KTaO3 (P4/mmm), under -1% of biaxial strain in the (001) plane / PBE / cell parameter a: 3.988 Å / c-axis lattice parameter: 4.040 Å
Sb2SeTe2, P at the Se position (PSe) in a sheet, 1 out of 7 / PW91 (remark: doubtful) / work function Φ: 5.0 eV
PbSn3Te4 (Pm-3m, No. 221) / r2SCAN+rVV10 / volume per atom: 32 Å3/atom
eta-Hf3N2 (R-3m), neutral Hf interstitial, 35-atom cell / r²SCAN / mean density of states in a window of roughly ±0.4 eV centred on EF: 0.310 states/eV per atom
NiPd (P-6m2, No. 187) / r²SCAN (remark: doubtful: the cells may be in different spin or electronic states, so their differences needn't come from the stated change) / mean density of states in a window of roughly ±0.4 eV centred on EF: 1.311 states/eV per atom / spin polarisation in the vicinity of the Fermi level: -74.59 % / largest local magnetic moment (spin contribution): 0.892 μB
monoclinic LaBO3 / PBE / minimum interatomic distance: 1.381 Å
WC-type NbN (11-20), 10.3 Å thick layer / optB88-vdW / work function Φ: 4.4 eV; vs experiment: NbN (phase not stated): work function 3.92 eV
Al5Cu4Ni (010) (Cm, No. 8), 6.1 Å thick layer / PBE / mean NN distance: 2.471 Å / height difference between the highest and lowest nuclei in the film: 4.286 Å / minimum interatomic distance: 2.380 Å
Al4GaP5 (I-4, No. 82) / PBE (remark: doubtful: it includes the strain energy of another functional's geometry) / ΔEf: -0.6 eV atom⁻¹
NaCl-type BaO (110), 5.9 Å thick layer / MACE-MPA-0 (machine-learned potential) / surface formation energy: 0.9 J/m2
4H diamond (C) (P63/mmc) / PBEsol+D3(BJ) / computed lowest direct bandgap: 5.310 eV; vs experiment: C (diamond, Fd-3m): smallest direct gap 7.0 eV (approximate, optical spectrum threshold)
Ge3N4 (I-43d, No. 220) / PBEsol / volume per atom: 11 Å3/atom
Ge2Si5 (P1, No. 1), neutral vacant Si site (VSi) (site 8 of 10), Ge-rich environment, 28 atoms per supercell / PBE (remark: doubtful: it includes the strain energy of another functional's geometry) / defect formation energy: 3.1 eV
Pt3NiTi4Si4 (P-43m, No. 215) / PET-OMat-S (machine-learned potential) / polycrystalline shear modulus in the Voigt-Reuss-Hill approximation: 75.62 GPa / E_VRH: 195.9 GPa / highest phonon frequency at q = 0 for the cell used in the calculation: 378.3 1/cm / enthalpy of mixing ΔH_mix from the F-43m end members TiNiSi and TiPtSi: 6.306 meV/atom / Poisson's ratio from the Hill-averaged bulk and shear moduli: 0.295 / longitudinal acoustic velocity (polycrystalline average): 5.713 km s⁻¹
InCr3O4Cl4, sheet / r²SCAN / largest local magnetic moment (spin contribution): 2.491 μB
CdBeSSe (11-20) (R3m, No. 160), 7.7 Å thick layer / PBE0@PBE / computed band gap Eg: 4.0 eV
Li4PCl (11-20) (R-3m, No. 166), 4.2 Å thick layer / PBE / computed band gap Eg: 1.6 eV
Ga3AlO6 (R3), Zn substituting for Ga (site 1 of 3), 1 in 12 / PBE / total magnetic moment per cell: 1 μB / largest local magnetic moment (spin contribution): 0.095 μB
CsRbSnI6 (F-43m), Nb substituting for Sn, 1 in 4 / PBE (remark: doubtful) / total magnetic moment per cell: 0.366 μB / largest local magnetic moment (spin contribution): 0.185 μB
TaSiAs (P4/nmm, No. 129), Ga at the Si position (GaSi), 1 out of 8 / PBEsol / cell parameter a: 3.484 Å / c-axis lattice parameter: 7.871 Å / average distance from the dopant site to its 8 nearest neighbors: 2.577 Å / lattice volume change on a per-atom basis: 0.481 %
zinc-blende CdTe (F-43m), (110) surface, 11.5 Å film / PBEsol / ionization energy: 5.2 eV; vs experiment: ionisation energy 5.8 eV ((110) face)
PdTl2Cl4 (P4/mmm, No. 123), Pb at the Tl position (PbTl), 1 out of 8 / PBE / cell parameter a: 7.185 Å / c-axis lattice parameter: 4.263 Å / average distance from the dopant site to its 8 nearest neighbors: 3.084 Å / lattice volume change on a per-atom basis: -3.359 %
xenotime YPO4 / r²SCAN / ΔEf: -3.3 eV atom⁻¹
coloradoite (HgTe) / PBEsol / volume per atom: 35 Å3/atom; vs experiment: volume 33.70 Å³/atom (diffraction)